r2SCAN meta-GGA run on Ru2TiIn in Fm-3m finished: magnetic moment per atom = 0.00 μB per atom
r2SCAN meta-GGA run on beryllium nickel oxide (BeNiO3) in P6_3/m finished: magnetic moment per atom = 0.00 μB per atom
r2SCAN+rVV10 run on ordered Rb0.5Na0.5CuO2 in Cmmm finished: cell volume per atom = 15.8 Å³ per atom
r2SCAN+rVV10 run on FeSc2O5H in P-3m1 finished: calculated band-gap energy = 1.51 eV
r2SCAN+rVV10 run on Co(SCN)2 (cobalt thiocyanate) in P-1 finished: maximum atomic magnetic moment μ_max = 0.93 μB, saturation magnetic polarisation J_s = 0.00 T, energy by which FM order is favored over the best competing order = -11 meV per magnetic atom [observed: Co(SCN)2 (C2/m): ordered moment 3.018 μB (for Co, 1.5 K, powder neutron diffraction)]
r2SCAN meta-GGA run on NH4I7 in R3m finished: theoretical density = 2.39 g cm⁻³, cohesive energy (E_coh) = 2.08 eV/atom
r2SCAN+D3 run on Nb3SI7 in P3m1 finished: magnetic moment per atom = 0.00 μB per atom
HSE06 hybrid DFT run on Cs2PdI2Br4 in I4/mmm finished: calculated lowest direct bandgap = 0.83 eV
r2SCAN meta-GGA run on nickel gallium silicide (Ni6GaSi2) in P-62m finished: magnetic moment per atom = 0.00 μB per atom
r2SCAN meta-GGA run on ordered Rh4Hg1.5Zn1.5Sn in Pm-3m finished: calculated band-gap energy = 0.00 eV
HSE06 hybrid DFT run on sodium copper selenide (Na2Cu8Se5) in P3m1 finished: calculated band-gap energy = 0.00 eV
a test of r2SCAN+U's magnetic order (no splitting calculated) run on Fe2SiO4F in C2/m finished: mean AM spin splitting at the HSE06 level = 0.000 eV
DFT (PBE) run on barium gallium tin hydride (BaGaSnH) in P3m1 finished: cell volume per atom = 24.7 Å³ per atom
DFT (PBE) run on Ag2Se (silver selenide) in Fd-3m finished: cell volume per atom = 62.2 Å³ per atom [observed: Ag2Se (P212121): volume 19.86 Å³/atom (290 K, diffraction)]
r2SCAN meta-GGA run on Ca-Au compound Ca3Au in Pnma finished: enthalpy of formation = -0.50 eV/atom
r2SCAN meta-GGA run on beryllium aluminum oxide (Be2Al2O5) in C2/c finished: theoretical density = 3.52 g cm⁻³, decomposition energy (negative if stable) = 108 meV atom⁻¹, cohesive energy (E_coh) = 6.29 eV/atom
r2SCAN meta-GGA run on silver copper oxide (AgCuO2) in R-3m finished: cell volume per atom = 11.7 Å³ per atom [observed: volume 12.39 Å³/atom (diffraction)]
r2SCAN+rVV10 run on Cs2CdBr2Cl2 in I4/mmm finished: theoretical density = 4.15 g cm⁻³, decomposition energy (negative if stable) = -16 meV atom⁻¹, cohesive energy (E_coh) = 3.06 eV/atom
DFT (PBE) run on zirconium titanium antimonide (ZrTiSb) in I4/mmm finished: calculated band-gap energy = 0.00 eV
r2SCAN+U run on lithium aluminum vanadium oxide (Li3Al2VO6) in C2/m finished: theoretical density = 3.66 g cm⁻³, decomposition energy (negative if stable) = 21 meV atom⁻¹
r2SCAN+rVV10 run on TlWSe2Br in Pca2_1 finished: magnetic moment per atom = 0.00 μB per atom
r2SCAN+U+rVV10 run on CoV2O4 in I41/amd finished: cell volume per atom = 10.6 Å³ per atom
DFT (PBE) run on Co2P (dicobalt phosphide) in Fm-3m finished: theoretical density = 7.21 g cm⁻³, decomposition energy (negative if stable) = -113 meV atom⁻¹, cohesive energy (E_coh) = 5.08 eV/atom, Fermi-level density of states = 0.50 per eV per atom [observed: Co2P (Pnma): density 7.55 g/cm³ (theoretical density)]
r2SCAN+U+rVV10 run on manganese bromide (Mn7Br13) in P3 finished: maximum atomic magnetic moment μ_max = 4.54 μB, saturation magnetic polarisation J_s = 0.52 T, energy by which FM order is favored over the best competing order = -12 meV per magnetic atom